First-principles data

Ta3LiO8 (space group C2/c); HSE06; a-axis lattice thermal conductivity at 300 K (BTE, HSE06): 2.47 W/(m·K); lattice thermal conductivity κ_b at 300 K from HSE06 BTE calculations: 2.45 W/(m·K); lattice part of the thermal conductivity parallel to c at 300 K (Boltzmann transport theory, HSE06 hybrid DFT): 3.35 W/(m·K); cutoff MFP giving half of the total lattice thermal conductivity at 300 K by the BTE with the HSE06 hybrid functional: 16.8 nm; HSE06-BTE average κ_lat at 300 K with no isotope scattering: 2.76 W/(m·K); relative contribution of four-phonon processes to the scattering of heat-carrying modes at 300 K, from the Boltzmann transport equation with HSE06: 11.4 %
K4HgP2 (space group R-3m); HSE06+D3; net magnetic moment μ: 0.00 Bohr magnetons per atom
ordered Ga0.75Al0.25N (space group Pmn2_1), (100) slab; r2SCAN; surface energy per unit area: 2.10 J/m2
Sc4SiS2 (space group Cmc2_1); r2SCAN; bulk modulus: 90 GPa
Ni2CaGe2 (space group I4/mmm); r²SCAN, for the best-conducting or the mean polarisation (remark: above a zero of ε1 at 2.10 eV that is too damped to count); energy ħω_pl of the lowest plasma resonance (highest-conductivity or mean polarisation): 15.96 eV
BaZrTe3 (space group Pnma), temperature: 300, grain: 20; Boltzmann equation in PET-MAD, on a structure that the potential relaxed and DFT didn't; mean phonon thermal conductivity κ_ph at 300 K and 20 nm grain size from the Boltzmann transport equation with a machine-learned interatomic potential: 0.778 W/(m·K)
SnPtTe (space group Pca2_1); r²SCAN+rVV10; shear modulus: 62 GPa; modulus of elasticity: 157 GPa
chalcopyrite ZnGeP2 (space group I-42d), temperature: 300; Boltzmann equation in PBEsol; directionally averaged lattice thermal conductivity κ_l at 300 K from the phonon BTE with PBEsol force constants: 40.57 W/(m·K); PBEsol Boltzmann-transport lattice thermal conductivity κ_l along the lowest-κ direction at 300 K: 40.57 W/(m·K); ratio of κ_ph in the most conductive direction to that in the least conductive (300 K, Boltzmann equation, PBEsol): 1.00; mean relative phonon linewidth at 300 K (BTE, PBEsol): 0.59 %; relative contribution of phonon coherences to the lattice thermal conductivity at 300 K (BTE, PBEsol): 0.55 % [measured: thermal conductivity 0.35 W/(cm K), or 35 W/(m K) (chalcopyrite, single crystal)]
ScBiO4 (space group I4_1md); r²SCAN+rVV10; theoretical density: 6.85 g cm⁻³; E_compound − E_competing phases: 40 meV atom⁻¹; crystal binding energy relative to isolated atoms: 5.21 eV atom⁻¹
petzite AuAg3Te2; r2SCAN; bulk modulus: 46 GPa [measured: bulk modulus 52 GPa (cubic petzite, powder, high-pressure XRD)]
Fe4Zn (space group R-3m), (0001) surface; r2SCAN; surface energy per unit area: 2.22 J/m2
Al2Ge4O12 (space group P-1); r²SCAN+rVV10; heat of formation: -2.07 eV atom⁻¹
SnZnAsP (space group Cc); r²SCAN+rVV10; bulk modulus: 70 GPa
boron subarsenide (B6As); r²SCAN+rVV10 with the gap of HSE06, with independent particles; extinction coefficient κ of the film at a wavelength of 365 nm: 0.00; index of refraction of the film at 365 nm: 2.99
Bi3In3La2 (space group Pmmm), (011) slab; r²SCAN+rVV10; workfunction: 3.83 eV
NbLiRb2Se4 (space group Fddd); HSE06; calculated energy gap: 2.63 eV